| crystal | symmetry | system | theory | volume [Å³/atom] | lab value |
|---|---|---|---|---|---|
| C1 Ge1 Si2 | P3m1, #156 | - | PET-OMat-S (machine-learned potential) | 15.2 | - |
| Cr1 Mn3 Te4 | C2/m, #12 | - | DFT-LDA | 19.1 | - |
| Ta1 W1 | P4/mmm, #123 | - | DFT (PBE) | 17.3 | - |
| Co1 Ni2 Si6 | Immm, #71 | -2.4% biaxial strain in the (001) plane | DFT-LDA | 12.1 | - |
| C1 Mo2 N3 Ti2 | P3m1, #156 | - | PET-OMat-S (machine-learned potential) | 10.1 | - |
| TaP (tantalum phosphide) | P-6m2, #187 | - | DFT (PBEsol) | 15.5 | - |
| beta-FeB | Pnma | -2.25% biaxial strain in the (001) plane | PET-OMat-S (machine-learned potential) | 7.8 | unstrained FeB (Pnma): volume = 8.23 Å³/atom (300 K, diffraction) |
| high quartz (silica) | - | +1% uniaxial strain along [11-20] | r2SCAN meta-GGA | 13.7 | unstrained SiO2 (P6222): volume = 13.23 Å³/atom (diffraction) |
| Ti | Im-3m | - | DFT (PBE) | 17.3 | volume = 17.68 Å³/atom (298 K, diffraction) |
| Al2 Rh1 | Fm-3m, #225 | - | r2SCAN meta-GGA | 16.6 | - |
| Al3 As2 P1 | P3m1, #156 | - | PBE+D3(BJ) | 21.9 | - |
| Pt3PdGeSi3 | Pm | +2% uniaxial strain along [010] | PET-OMat-S (machine-learned potential) | 15.7 | - |
| Ba1 Zr3 | Fm-3m, #225 | - | DFT (PBE) | 26.7 | - |
| Ag1 O4 Y2 | I4/mmm, #139 | - | DFT (PBEsol) | 13.0 | - |
| O8 Sn3 Zn2 | C2/m, #12 | at 3 GPa | rigid-ion Morse (force field) | 12.0 | - |
| B2 IrAl | Pm-3m, #221 | at 8 GPa | PET-OMAD-S (machine-learned potential) | 12.9 | - |